DFT results

[r²SCAN+U] hexagonal barium cobaltite: volume = 13.2 Å³/atom; vs expt.: BaCoO3 (P-6m2): volume = 13.11 Å³/atom (diffraction)
[r2SCAN meta-GGA] hafnium tungstate (space group #15): volume = 12.8 Å³/atom
[r2SCAN meta-GGA] lithium copper tin oxide (LiCuSnO4) (space group #12): volume = 11.3 Å³/atom
[r²SCAN+rVV10] La2Te2S (space group #36): volume = 33.2 Å³/atom
[r2SCAN meta-GGA] SmPt2Cu3 (space group P6/mmm): volume = 16.2 Å³/atom
[r2SCAN meta-GGA] Pd5CuAs (space group P4/mmm): volume = 15.2 Å³/atom
[HSE06 hybrid DFT] Ca3Ga3NbSi2O14 (space group P321): volume = 12.4 Å³/atom
[r2SCAN meta-GGA] lithium yttrium iodide (LiYI4) (space group #13): volume = 40.1 Å³/atom